Crystal & Space group & System & Method & Remark & Result & experiment \\
\hline
fluorite-type SrCl2 & Fm-3m & - & PET-MAD-S 1.6 (machine-learned potential) & - & volume 28.5 Å³ per atom & volume = 28.30 Å³/atom (diffraction) \\
GaSbAl$_2$N$_2$As$_2$ & P3m1, no. 156 & superlattice, 1/1 stacking & SCAN & doubtful: it includes the strain energy of another functional's geometry & formation energy -0.11 eV per atom & - \\
MoSTe & - & sheet, two layers, parallel, S over a hollow & DFT (LDA) & doubtful & work function 3.52 eV & - \\
CsNaAu2 & P4/mmm & - & DFT-PBE & - & volume 30.9 Å³ per atom & - \\
InGaSSe & - & two-dimensional (2D) nanosheet & DFT (LDA) & doubtful: it includes the strain energy of another functional's geometry & formation energy -0.53 eV per atom & - \\
NaLiBi$_2$Te$_4$ & I$\bar{4}$m2, no. 119 & superlattice, 1/1 stacking & PET-OMat-S (machine-learned potential) & - & volume 31.8 Å³ per atom & - \\
GdScO3 & P3m1 & 1 + 1 superlattice & DFT-PBE & - & formation energy -3.37 eV per atom & - \\
SnPbCSi & Pm, no. 6 & superlattice, 4/4 stacking & DFT-PBEsol & - & formation energy 0.89 eV per atom & - \\
WMoSe$_2$S$_2$ & P$\bar{6}$m2, no. 187 & superlattice, 2/2 stacking & GFN1-xTB (tight binding) & - & volume 18.2 Å³ per atom & - \\
Zr$_2$CS MAX phase & - & - & LDA (VWN) & - & density of states within about 0.4 eV of the Fermi level 0.243 states/eV per atom & - \\
Nb$_2$Ta$_2$S$_3$Te$_3$Se$_2$ & P3m1, no. 156 & - & rVV10 & - & density 6.919 g/cm³; mean distance to the nearest neighbour 2.633 Å; lattice constant a 3.536 Å; lattice constant c 26.25 Å; mean distance from Nb to its 6 nearest neighbours 2.636 Å & - \\
MnCoAs & F-43m & - & DFT-r2SCAN & doubtful & net magnetic moment 1.00 μB per atom & - \\
CuCoNiGe$_2$ & Pm, no. 6 & superlattice, 4/4 stacking & DFT-PBE & - & formation energy -0.19 eV per atom & - \\
Co4AgAuZn2 & P21/m & 2 + 2 superlattice & DFT (LDA) & - & formation energy 0.19 eV per atom & - \\
CdF$_2$ & - & two-dimensional (2D) nanosheet, double layer, interlayer rotation 180°, F–F eclipsed across the interface & r2SCAN+rVV10 & - & electron affinity 5.03 eV & - \\
Mn$_2$NiCuBiSb & P$\bar{4}$m2, no. 115 & superlattice, 2/2 stacking & DFT-PBEsol & - & net magnetic moment 1.44 μB per atom & - \\
orthorhombic Ti₂TaNbCu₂Ru₂ & Pmm2, #25 & 2/2 SL & DFT-PBEsol & - & volume 14.6 Å³ per atom & - \\
Ni$_2$GeSi & Pmn2$_1$, no. 31 & - & DFT-PBE & - & formation energy -0.40 eV per atom & - \\
Co$_3$Pd & Imm2, no. 44 & - & DFT-PBEsol & - & lattice constant a 2.565 Å; lattice constant b 8.197 Å; lattice constant c 4.400 Å; density 10.17 g/cm³; mean distance to the nearest neighbour 2.482 Å; mean distance from Pd to its 12 nearest neighbours 2.546 Å & - \\
GeC & - & two-dimensional (2D) nanosheet, bilayer, 0° twist, C atop C & rev-vdW-DF2 & - & binding energy of the two layers 0.173 J/m² & - \\
HfZrGeSiS$_2$ & P$\bar{4}$m2, no. 115 & superlattice, 2/2 stacking & DFT-PBEsol & - & formation energy -1.26 eV per atom & - \\
Cu$_3$RhN & Pm$\bar{3}$m, no. 221 & - & DFT (LDA) & doubtful & density of states within about 0.4 eV of the Fermi level 0.654 states/eV per atom & - \\
cubic CsSnBr$_3$ & Pm$\bar{3}$m, no. 221 & - & PBE+D3(BJ) & - & mean electron effective mass 0.10 electron masses & - \\
GaS & - & sheet, two layers, parallel, S over Ga & revPBE+D3(BJ) & - & ionization potential 5.74 eV & - \\